Calculated properties

r2SCAN+rVV10 run on tetragonal Ru3NaCsAs3 in #99 finished: density = 6.38 g/cm³, energy above competing phases = 33 meV/atom, cohesive energy = 4.34 eV/atom, states at Fermi level = 0.33 per eV per atom
a hybrid's calculation of manganese's light (HSE06 ΔSCF on r2SCAN+U's structure, scaled to measurement) run on triclinic Cd2PO5H in #2 finished: energy of Mn²⁺'s emission = 1.84 eV
DFT (r2SCAN) run on LaMg2Ni in Cmcm finished: calculated band gap = 0.00 eV
r2SCAN+rVV10 run on orthorhombic SrLiBr2Cl in #62 finished: volume = 25.1 Å³ per atom